With PBE0, we obtain for BO4P [P3121] (under an applied pressure of 15 GPa) a calculated energy band gap of 10.64 eV.
Calculations on LiBeAs [P4/nmm] (+2% uniaxial strain along [100]) with WC yield a V/N of 14.5 A^3/atom. As measured, unstrained LiBeAs (P4/nmm) has a volume of 14.57 Å³/atom (diffraction).
With MACE-MPA-0 (machine-learned potential), we obtain for GaO4Sb [P3121] a C44 of 15.21 GPa, a VRH Poisson's ratio of 0.287, a longitudinal acoustic velocity (polycrystalline average) of 3.062 km/s, a transverse wave speed cT in a polycrystalline solid of 1.674 km/s and a Debye characteristic temperature from elastic data of 220.1 K.
Calculations on the copper indium gallium oxide Cu2InGaO4 [P-3m1] with PBE (remark: without LO-TO splitting) yield a top zone-centre optical mode of 692 cm⁻¹.
Calculations on intermetallic Ni2PdSn [Fm-3m] with r²SCAN yield an enthalpy of formation of -0.20 eV/atom.
Calculations on the lead copper thallium oxide Pb2CuTlO5 [P4/mmm] with MACE-MPA-0 (machine-learned potential) (remark: without LO-TO splitting) yield a top zone-centre optical mode of 588 cm⁻¹.
Calculations on the silver indium oxide AgInO2 [P4mm] with PBE+D3(BJ) yield a V/N of 14.1 A^3/atom. Measurements on AgInO2 (R-3m) find a volume of 14.63 Å³/atom (diffraction).
With PET-OMat-S (machine-learned potential), we obtain for the tantalum niobium carbide TaNbC2 [P4/mmm] (+2% biaxial strain in (110), no Poisson relaxation) an E_strained − E_unstrained of 19.62 meV/atom and a mean in-plane stress σ∥ (positive = tensile) of 13.26 GPa.
Calculations on Zn6SSe5 [R3] with r2SCAN+D3(BJ) yield a V/N of 21.8 A^3/atom.
With PBE, we obtain for BrNTi [Cmmm] (under an applied pressure of 6 GPa) a V/N of 15.6 A^3/atom. As measured, BrNTi (Pmmn) at ambient pressure has a volume of 18.26 Å³/atom (diffraction).
Calculations on SnS2 [I-42d] with r²SCAN yield a V/N of 28.8 A^3/atom.
With LDA, we obtain for HgZnSSe [R3m] (+1% biaxial strain in the (0001) plane) a V/N of 23.4 A^3/atom.
With PBE, we obtain for vacancy-ordered double perovskite Cs2HfI6 (remark: without LO-TO splitting) a top zone-centre optical mode of 144 cm⁻¹.
With LDA, we obtain for AsCu2Mn2Sb [P4mm] (-1.2% uniaxial strain parallel to [001]) (remark: not the ground state) a D(E) averaged from about 0.2 eV below to about 0.2 eV above EF of 0.572 states/eV per atom, a spin polarization ratio near the Fermi energy of -40.26 % and a maximum local spin moment of 3.933 μB.
Calculations on the barium zirconium hafnium oxide Ba2ZrHfO6 [P4/mmm] with PBEsol yield a V/N of 14.5 A^3/atom.
Calculations on HLiO [P4/nmm] with LDA yield a lowest Γ-point phonon frequency excluding acoustic modes (imaginary reported as negative) of 258.6 cm⁻¹, a mean electronic dielectric constant ε∞ of 2.470, a mean long-wavelength refractive index of 1.572 and a signed birefringence (nε − nω) of -0.036. In the lab, HLiO (P4/nmm) shows a refractive index of 1.464 (at 589 nm).